First-principles data

magnesium iron oxide (MgFeO₂) [R-3m] (+1% strain applied along the [1-100] axis) was studied in optB86b-vdW, where its D(E) averaged from about 0.2 eV below to about 0.2 eV above E_F equals 0.461 states/eV per atom, its ⟨v_F⟩ equals 1.915 10⁵ m/s, its spin polarization P close to the Fermi level equals -100 % and its highest spin moment of any atom equals 3.549 μ_B.

Ni₃Ir₃GeSi₂ [P-6] (biaxial ε_∥ = -2.25%, (0001) plane) was studied in DFT (PBE), where its average volume per atom equals 13 A^3/atom.

indium gallium selenide (In₃GaSe₄) [P3m1] was studied in MACE-MPA-0+D3(BJ) (machine-learned potential), where its average volume per atom equals 29 A^3/atom.

C54 titanium disilicide (4.5 GPa) was studied in DFT (PBE), where its average volume per atom equals 14 A^3/atom. When TiSi2 (Fddd) at ambient pressure is measured, the volume is 14.14 Å³/atom (diffraction).

Within DFT (PBE), a sheet of ReVSe₂S₂ (ΔL/L_0 = +1% along the in-plane direction orthogonal to a shortest lattice vector, other dimensions clamped) is found to have a mean nearest-neighbor separation of 2.404 Å, an out-of-plane distance between the outermost atoms of 3.364 Å, a distance from sulfur to the closest atom in its first coordination shell of 2.350 Å and a longest S bond length in the first coordination shell of 2.383 Å.

FeCo₄Ni₃ intermetallic [P3m1] (shear strain of +1.8% between the [11-20] and [1-100] directions) was studied in DFT (PBEsol), where its mean nearest-neighbor separation equals 2.427 Å, its distance from nickel to the closest atom in its first coordination shell equals 2.431 Å and its longest Ni bond length in the first coordination shell equals 2.475 Å.

Cd₄S₂SeTe [Pm] (0.5 GPa) was studied in DFT (PBEsol), where its average volume per atom equals 28 A^3/atom.

Ga4PAs3 [Amm2] was studied in PET-OMat-S (machine-learned potential), where its enthalpy of formation equals -0.3 eV/atom.

TiS₂ (titanium(IV) sulfide) [P-3m1] (biaxial ε_∥ = -1.5%, (0001) plane) was studied in PBE+D3(BJ), where its lattice constant a equals 3.311 Å, its unit-cell parameter c equals 5.533 Å, its volumetric mass density equals 3.540 g/cm^3, its mean nearest-neighbor separation equals 2.400 Å, its distance from titanium to the closest atom in its first coordination shell equals 2.400 Å and its longest Ti bond length in the first coordination shell equals 2.400 Å. As measured, unstrained TiS2 (C6, P-3m1) has a density of 3.27 g/cm³. As measured, unstrained TiS2 (P-3m1) has a = 3.409, c = 5.703 Å (powder X-ray diffraction).

Within PW91, AsAlO₃ [R3m] (6 GPa) is found to have an electron band mass of 0.70 m_e.

ZrO2 [P42/nmc] (+3% uniaxial strain along [001], other dimensions held) was studied in PET-OMat-S (machine-learned potential) (remark: without LO-TO splitting), where its maximum zone-center phonon frequency (no LO-TO splitting) equals 614 cm-1. Experimentally, unstrained ZrO2 (tetragonal, P42/nmc) has a highest zone-centre phonon of 648 cm⁻¹ (powder, Raman spectroscopy).

Within PBE+U, Mn₆O₅F₇ [C2] is found to have an average volume per atom of 12 A^3/atom.

Within optB88-vdW, MoW₂S₃Se₃ [Cm] (biaxial ε_∥ = -0.8%, (001) plane) is found to have an energy difference ΔE with respect to the unstrained lattice of 1.039 meV atom⁻¹ and a ⟨σ_∥⟩ (tension positive) of -1.066 GPa.

Within DFT (PBE), LiAlO₂ (lithium metaaluminate) [P3m1] (remark: without LO-TO splitting) is found to have a maximum zone-center phonon frequency (no LO-TO splitting) of 857 cm-1.

Within MACE-MPA-0 (machine-learned potential), wurtzite indium(III) antimonide [P6₃mc] is found to have a G_Hill of 17.87 GPa, a VRH Young's modulus of 46.58 GPa, an elastic constant C11 of 63.93 GPa, an elastic constant C12 of 32.97 GPa, an elastic constant C13 of 21.78 GPa and an elastic constant C33 of 75.07 GPa. Measurements on InSb (F-43m) find a shear modulus of 23 GPa (isotropic average). Measurements on InSb (zincblende, F-43m) find a Young's modulus of 61.9 GPa (isotropic polycrystal average).

Within DFT (PBE), CuBi intermetallic [R-3m] (lattice parameters set to CuIn values) is found to have a calculated VBM–CBM gap of 0.0 eV. Experimentally, unstrained CuBi (phase not stated) has a band gap of 0 eV (a metal, no gap).

hafnium tin sulfide (HfSnS₄) [P-3m1] (+1% strain applied along the [11-20] axis) was studied in PET-OMat-S+D3(BJ) (machine-learned potential), where its average volume per atom equals 22 A^3/atom.

Within HSE06@PBE, LiNbO3-type magnesium metasilicate is found to have a calculated direct gap E_g,dir of 7.071 eV. Experimentally, MgSiO3 (enstatite, Pbca) has a band gap of 8.8 eV (300 K, normal-incidence specular reflectance).

Within LDA+SOC, MoSSe [P6₃mc] is found to have a calculated VBM–CBM gap of 0.6 eV. Experimentally, MoSSe (P3m1) has an optical gap of 1.68 eV (film, 1 layer, photoluminescence).

indium gallium antimonide (In₂GaSb₃) [P3m1] was studied in RPBE, where its bulk modulus equals 35 GPa.

Cu2InGaO4 [P-3m1] (-1.2% uniaxial strain along [1-100]) was studied in DFT (PBEsol), where its electron band mass equals 0.46 m_e.

rubidium lead cadmium bromide (Rb₂PbCdBr₆) [P4/mmm] was studied in AM05, where its average volume per atom equals 38 A^3/atom.

Within DFT (PBE), platinum palladium silicide (PtPdSi₂) [Pmn2₁] is found to have an enthalpy of formation of -0.6 eV/atom.

Ag3Cu3Sn2 [P-6m2] (-1.2% uniaxial strain along [1-100]) was studied in DFT (PBEsol), where its D(E) averaged from about 0.2 eV below to about 0.2 eV above E_F equals 0.264 states/eV per atom, its energy difference ΔE with respect to the unstrained lattice equals 0.754 meV atom⁻¹ and its stress along the uniaxial loading direction (positive for tension) equals -1.088 GPa.

InAl2N3 [I-4m2] (on the lattice of GaAl2N3) was studied in DFT (PBEsol), where its min. optical phonon freq. at Γ (imag. as negative) equals 145.7 cm-1.

MnFeCoNi₅ intermetallic [Pmm2] (biaxial ε_∥ = +1.2%, (001) plane) was studied in DFT (PBE), where its D(E) averaged from about 0.2 eV below to about 0.2 eV above E_F equals 0.744 states/eV per atom, its spin polarization P close to the Fermi level equals -20.80 % and its highest spin moment of any atom equals 3.045 μ_B.

Within PET-OMAD-S (machine-learned potential), zinc-blende titanium monoantimonide is found to have a relative energy E_rel (reference: P63/mmc structure) of 832.9 meV atom⁻¹.

Within DFT (PBEsol), LiCuO4 [Amm2] (on the lattice of AgCuO4) is found to have a mean nearest-neighbor separation of 2.025 Å and a Li-site bond length averaged over the 6 nearest neighbours of 2.248 Å.

delta3-molybdenum mononitride (+0.75% strain applied along the [0001] axis) was studied in DFT (PBE), where its lattice constant a equals 5.732 Å, its unit-cell parameter c equals 5.715 Å, its volumetric mass density equals 8.983 g/cm^3, its mean nearest-neighbor separation equals 2.153 Å, its distance from nitrogen to the closest atom in its first coordination shell equals 2.137 Å and its longest N bond length in the first coordination shell equals 2.235 Å. In experiments on unstrained MoN (hexagonal), the density is 9.18 g/cm³ (theoretical (full) density). In experiments on unstrained MoN (hexagonal, P63mc), a = 5.725, c = 5.608 Å (superstructure cell with doubled axes).

Hg₅S₃SeTe [R3m] ((0001)-plane biaxial strain: -4.5%, cell clamped out of plane) was studied in DFT (PBEsol), where its energy difference ΔE with respect to the unstrained lattice equals 46.76 meV atom⁻¹ and its ⟨σ_∥⟩ (tension positive) equals -6.461 GPa.

MgCdSn2Sb4 [I-4] was studied in PET-OMat-S+D3(BJ) (machine-learned potential), where its average volume per atom equals 35 A^3/atom.

Within DFT (PBE), Ni₆BGa₂ [P-62m] (lattice parameters set to Ni₆BSi₂ values) is found to have a mean nearest-neighbor separation of 2.212 Å and a Ga-site bond length averaged over the 9 nearest neighbours of 2.393 Å.